Calculated properties

[GGA-PBEsol] tetragonal TiIn (P4/mmm), same cell size and shape as TiAl (remark: without LO-TO splitting): ω_max(Γ) = 316 cm^-1
[GGA-PBE] SbBN2 (P3m1): E_f = 0.43 eV atom⁻¹
[WC] Ge3Si3N8 (R-3m), +0.5% biaxial strain in the (0001) plane: calculated band gap = 1.43 eV
[GFN1-xTB (tight binding)] MoW3S8 (Imm2), +2.4% uniaxial strain along [001]: calculated lowest direct band-gap energy E_dir = 1.635 eV [measured: Mo0.25W0.75S2 (alloy, P63/mmc): band gap = 2.27 eV (1 layer, 300 K, scanning tunnelling spectroscopy)]
[rev-vdW-DF2] trigonal CuBr2 (P-3m1): net magnetic moment μ = 0.33 μ_B/atom
[PET-OMat-S (machine-learned potential)] orthorhombic ordered Mg0.25Zn0.75O (Pmm2), (001) plane strained biaxially by -3%, remaining dimensions unchanged (remark: without LO-TO splitting): ω_max(Γ) = 583 cm^-1
[GGA-PBEsol] monoclinic ordered Hf0.25Ti0.75N (C2/m), +1.2% equibiaxial strain in (100): density of states N(E) averaged over approximately EF ± 0.4 eV = 0.398 states/eV per atom, total energy per atom referenced to zero strain = 4.634 meV/atom, mean in-plane stress σ∥ (positive = tensile) = 6.348 GPa
[GGA-PBEsol] MoSe2, two-dimensional crystal: ionization potential (IP) = 5.36 eV
[GGA-PBEsol] trigonal Mo7CrN8 (P3m1), (0001) plane strained biaxially by +3.6%, remaining dimensions unchanged: total energy per atom referenced to zero strain = 53.24 meV/atom, mean in-plane stress σ∥ (positive = tensile) = 22.62 GPa
[PBE+U] cubic SrTiO3 (Pm-3m), +1.6% biaxial strain in the (001) plane: volume per atom = 12.8 Å³ per atom [measured: unstrained SrTiO3 (Pm-3m): volume = 11.91 Å³/atom (diffraction)]
[PET-OMat-S (machine-learned potential)] tetragonal WS3 (P4/ncc) (remark: doubtful: it relaxed to a cell whose proportions differ from the given one's by over 8%): volume per atom = 27.9 Å³ per atom
[GGA-PBEsol] orthorhombic ordered Mg0.75Zn0.25O (Cmmm), +1.2% equibiaxial strain in (001) (remark: without LO-TO splitting): ω_max(Γ) = 544 cm^-1
[LDA] hexagonal ZrWS4 (P-6m2) (remark: doubtful): density of states N(E) averaged over approximately EF ± 0.2 eV = 0.201 states/eV per atom
[GGA-PBE] rhombohedral ordered Ge0.4Si0.6 (R-3m), +4.5% equibiaxial strain in (11-20): total energy per atom referenced to zero strain = 44.55 meV/atom, mean in-plane stress σ∥ (positive = tensile) = 6.714 GPa
[HSE] monoclinic Cu2Al2SbPCl2 (C2), (100) plane strained biaxially by +1.6%, remaining dimensions unchanged: calculated band gap = 2.14 eV
[GGA-PBE] cubic Li3Au (Fm-3m) (remark: without LO-TO splitting): ω_max(Γ) = 365 cm^-1
[GFN1-xTB (tight binding)] orthorhombic ordered Si0.5Ge0.5 (Pmna), under +3% shear between [100] and [010] (remark: without LO-TO splitting): ω_max(Γ) = 438 cm^-1 [measured: Si0.5Ge0.5 (diamond-type random alloy, Fd-3m): highest zone-centre phonon = 490 cm⁻¹ (film, 300 K, Raman scattering)]
[PET-OMat-S (machine-learned potential)] orthorhombic In2AlSb3 (C222): energy difference ΔE with respect to the I-4m2 ordered configuration = -1.719 meV/atom
[WC] Ga4TeSe2S, two-dimensional crystal (remark: doubtful): ionization potential (IP) = 5.35 eV
[GGA-PBEsol] β′-AgZn (Pm-3m), (001) plane strained biaxially by -2.25%, remaining dimensions unchanged: density of states N(E) averaged over approximately EF ± 0.2 eV = 0.235 states/eV per atom, avg. Fermi velocity vF = 14.87 10⁵ m/s, mean in-plane stress σ∥ (positive = tensile) = -6.118 GPa
[r²SCAN] CaSn3O4, two-dimensional crystal (remark: doubtful): ionization potential (IP) = 5.42 eV
[r²SCAN] hexagonal NbMoCu6 (P-6m2): density of states N(E) averaged over approximately EF ± 0.2 eV = 0.841 states/eV per atom
[SCAN] CsCl-type MnPd, (001) plane strained biaxially by +1.5%, remaining dimensions unchanged: density of states N(E) averaged over approximately EF ± 0.4 eV = 0.479 states/eV per atom
[GGA-PBEsol] ZrSeTe, sheet, +1.5% biaxial strain in its plane: density of states N(E) averaged over approximately EF ± 0.2 eV = 0.215 states/eV per atom, total energy per atom referenced to zero strain = 2.384 meV/atom, mean in-plane 2D stress (positive = tensile) = 0.872 N/m
[LDA] tetragonal Be3MnCoZn3 (P-4m2), under +1.5% shear between [110] and [001]: density of states N(E) averaged over approximately EF ± 0.2 eV = 0.498 states/eV per atom, spin polarisation in the vicinity of the Fermi level = 12.45 %, max. atomic spin moment ms = 1.605 μB, total energy per atom referenced to zero strain = 0.764 meV/atom, τ_shear = 1.615 GPa
[GGA-PBEsol] trigonal ordered Sc0.5Al0.5N (P-3m1): lowest zone-center optical phonon frequency (negative if imaginary) = 125.2 cm^-1
[PET-MAD-S 1.6 (machine-learned potential)] trigonal ordered W0.25Mo0.75N (P-3m1), -2.25% strain along [0001], no Poisson relaxation: total energy per atom referenced to zero strain = 9.225 meV/atom, uniaxial stress (tension positive) = -13.44 GPa
[GW (G0W0 from PBE)] tetragonal LiCuBr2 (P-4m2), +0.75% equibiaxial strain in (001): calculated band gap = 3.11 eV
[r²SCAN] hexagonal PdNi (P-6m2): density of states N(E) averaged over approximately EF ± 0.2 eV = 1.376 states/eV per atom, avg. Fermi velocity vF = 2.375 10⁵ m/s, spin polarisation in the vicinity of the Fermi level = -80.86 %, max. atomic spin moment ms = 0.911 μB
[PBE+D3(BJ)] rhombohedral SbInSe2Te (R3m): volumetric mass density = 6.310 g/cm³, average distance from each atom to its closest neighbor = 2.854 Å, cell parameter a = 4.121 Å, unit-cell parameter c = 28.02 Å, mean In-site bond distance (CN = 6) = 2.898 Å
[GW (G0W0 from PBE)] cubic ZrO2 (Fm-3m): calculated band gap = 4.77 eV [measured: band gap = 5.8 eV (cubic fluorite, indirect)]
[GLLB-SC] trigonal Ga2InP3 (P3m1): CBM effective mass = 0.11 m0